Computed values

Calculations on NbPS [Immm] with GGA-PBE yield a V/N of 16.4 Å3/atom. In the lab, NbPS (Immm) shows a volume of 16.08 Å³/atom (diffraction).
Calculations on NiPdGeSi [P2_1/m] with SevenNet-0 (machine-learned potential) yield a V/N of 14.5 Å3/atom.
Calculations on bcc Fe [Im-3m] with CHGNet 0.3.0 (machine-learned potential) yield a V/N of 11.5 Å3/atom. In experiments on Fe (Im-3m), the volume is 11.77 Å³/atom (300 K, diffraction).
With PET-MAD-S 1.6 (machine-learned potential), we obtain for Zn2Mg2H5F3 [Cm] a V/N of 10.0 Å3/atom.
Calculations on Al3In2P3Sb2 [Cm] with PET-MAD-S 1.6 (machine-learned potential) yield a V/N of 25.9 Å3/atom.
With DFT-LDA, we obtain for ZnMnS2 [P4/mmm] a V/N of 14.9 Å3/atom.
With MACE-MPA-0 (machine-learned potential), we obtain for ZnCdSnMgO4 [Pmmm] a V/N of 12.8 Å3/atom.
Calculations on Ge2N2O [Cmc21] with SevenNet-l3i5 (machine-learned potential) yield a V/N of 14.2 Å3/atom. Measurements on it find a volume of 13.68 Å³/atom (diffraction).
Calculations on InAlN2 [P3m1] with GGA-PBEsol yield a V/N of 12.9 Å3/atom.
Calculations on Pt2GeSi [Pmma] with r²SCAN yield a V/N of 15.3 Å3/atom.
With GGA-PBEsol, we obtain for BiBa4Sb [I4mm] a V/N of 42.4 Å3/atom.
Calculations on In3Ru [P4_2/mnm] with r²SCAN yield a V/N of 22.6 Å3/atom.
With MACE-MPA-0 (machine-learned potential), we obtain for ZnCsBAs2O8 [P-1] a V/N of 16.5 Å3/atom.
With MACE-MPA-0 (machine-learned potential), we obtain for AgTe2Se [I4/mmm] a V/N of 26.4 Å3/atom.
Calculations on SbVS4 [P2/m] with DFT-LDA (remark: doubtful) yield a V/N of 19.1 Å3/atom.
With SevenNet-l3i5 (machine-learned potential), we obtain for Ruddlesden–Popper Cs2CdCl4 [I4/mmm] a V/N of 35.5 Å3/atom. Experimentally, Cs2CdCl4 (I4/mmm) has a volume of 33.36 Å³/atom (diffraction).